NiFePBr, sheet, -0.8% uniaxial strain in its plane, at right angles to a shortest lattice vector by PET-OMat-S (machine-learned potential) → lowest zone-centre optic mode frequency (negative when imaginary) 76.64 cm⁻¹
Cu3Ag3Sn2 (P4mm), -1.5% biaxial strain in the (001) plane by r2SCAN+D3(BJ)-ATM → density of states within about 0.2 eV of the Fermi energy 0.269 states/eV per atom
IrCo2Ni (R-3m) by revPBE (remark: not the ground state) → magnetic moment 1.18 Bohr magnetons per atom
Mo2CoNi2 (I4mm), in the unit cell of Fe2CoNi2 by AM05 → magnetic moment 0.29 Bohr magnetons per atom
ZrSe2, 2D form, in the unit cell of VSe2 by PBE → average nearest-neighbour interatomic distance 2.643 Å, distance between the outermost atomic planes 3.598 Å, mean bond length between the Zr site and its 6 nearest neighbours 2.643 Å
InGaP2 (Aem2) by PBEsol → theoretical VBM–CBM gap 1.04 eV; vs experimental value: InGaP2 (alloy, F-43m): band gap 1.9 eV (295 K)
SnSiGe2 (Pmm2) by PET-OMAD-S (machine-learned potential) → atomic volume 24.8 Å³/atom
La2FeAlO6 (R-3), (0001) biaxial strain, ε_∥ = +1%, ε_⊥ = 0 by PBEsol → magnetic moment 0.10 Bohr magnetons per atom
TiSe (P6_3/mmc) by PBEsol → atomic volume 16.5 Å³/atom; vs experimental value: volume 17.06 Å³/atom (diffraction)
AlIn3P4 (P-43m) by SevenNet-l3i5 (machine-learned potential) → heat of formation -0.34 eV per atom
Rb2ZrWCl6 (P-3m1) by MACE-MPA-0 (machine-learned potential) (remark: doubtful: it relaxed to a cell whose proportions differ from the given one's by over 8%) → heat of formation -1.34 eV per atom
Cs2VFeF8 (P2/c) by r²SCAN → highest spin moment of any atom 4.250 μB
HfNiSi4 (R-3m) by PET-OMat-S (machine-learned potential) → second-order elastic constant C44 76.12 GPa
WMoN2 (P-3m1), -3% axial strain in the [1-100] direction by PBE → unit-cell parameter a 2.799 Å, c 5.786 Å, crystal density 12.77 g/cm³, average nearest-neighbour interatomic distance 2.174 Å, minimum distance from Mo to its nearest neighbors 2.179 Å, maximum distance from Mo to its first-shell neighbors 2.189 Å
RuPd2NiGe4 (Pm) by MACE-MPA-0 (machine-learned potential) → shear modulus (VRH average) 44.33 GPa, polycrystalline Young's modulus (Hill) 118.8 GPa
anatase-type ZrO2 (I41/amd) by PBEsol → lowest zone-centre optic mode frequency (negative when imaginary) 121.8 cm⁻¹, average electronic part of the relative permittivity 4.476; vs experimental value: ZrO2 (phase not stated): electronic permittivity 4.8 (from refractive index squared)
Ag3In3Bi2 (Pm), (001) biaxial strain, ε_∥ = +2%, ε_⊥ = 0 by r²SCAN → density of states within about 0.2 eV of the Fermi energy 0.377 states/eV per atom, strain energy 5.541 meV atom⁻¹, average of the two in-plane principal stresses (tension taken as positive) 1.713 GPa
pyrite-type RuS2 (Pa-3) by PBE+D3(BJ) → theoretical E_g^dir 0.841 eV; vs experimental value: smallest direct gap 1.85 eV
ZrSi2 (Cmcm) by PET-OMat-S (machine-learned potential) → heat of formation -0.65 eV per atom; vs experimental value: formation enthalpy -162 kJ/mol, or -0.559 eV/atom
V2O5, 2D form, uniaxial ε = +2.4% along the shortest lattice translation by PBE → average electron effective mass 2.15 mₑ
fcc Er, +1.6% strain along [001], no Poisson relaxation by MACE-MPA-0 (machine-learned potential) → strain energy 1.719 meV atom⁻¹, uniaxial normal stress (compression negative) 1.101 GPa
InP, -2.25% axial strain in the [110] direction by Vashishta (force field) → strain energy 3.415 meV atom⁻¹, uniaxial normal stress (compression negative) -1.917 GPa
orthorhombic perovskite KNbO3, -1% axial strain in the [100] direction by GW (G₀W₀@LDA) → theoretical VBM–CBM gap 3.88 eV
ZnSiSb2 (R3m) by PBE → unit-cell parameter a 4.330 Å, c 21.03 Å, crystal density 4.917 g/cm³, average nearest-neighbour interatomic distance 2.608 Å
TiTaMoAl (F-43m) by PBE (remark: doubtful) → density of states within about 0.2 eV of the Fermi energy 0.387 states/eV per atom, mean Fermi speed 2.139 10⁵ m/s
Ti2VWMn4 (R-3m) by PET-OMat-S (machine-learned potential) → atomic volume 12.9 Å³/atom
PtNi3Ge4 (Pm), biaxial ε_∥ = +0.5%, (100) plane by PBEsol → density of states within about 0.2 eV of the Fermi energy 0.366 states/eV per atom
SrTiO2Se (Pmm2) by PBE → hole eff. mass (directional harmonic avg.) 0.343 mₑ
TaNbSb2 (Imm2) by PBE → DOS(E_F) 0.118 states/eV per atom
HfTiMo2 (P2/m) by BLYP → theoretical VBM–CBM gap 0.00 eV
Ga2AsSb (Pmc2_1), +2% strain along [100], no Poisson relaxation by PBE → strain energy 2.854 meV atom⁻¹, uniaxial normal stress (compression negative) 1.796 GPa
zinc blende AlP, -1.5% axial strain in the [001] direction by PBE → lowest zone-centre optic mode frequency (negative when imaginary) 427.3 cm⁻¹, average electronic part of the relative permittivity 8.139, directionally averaged long-wavelength refractive index 2.853, refractive index difference n_e − n_o -0.018; vs experimental value: unstrained AlP (F-43m): electronic permittivity 7.54; unstrained AlP (zincblende, F-43m): refractive index 3 (300 K)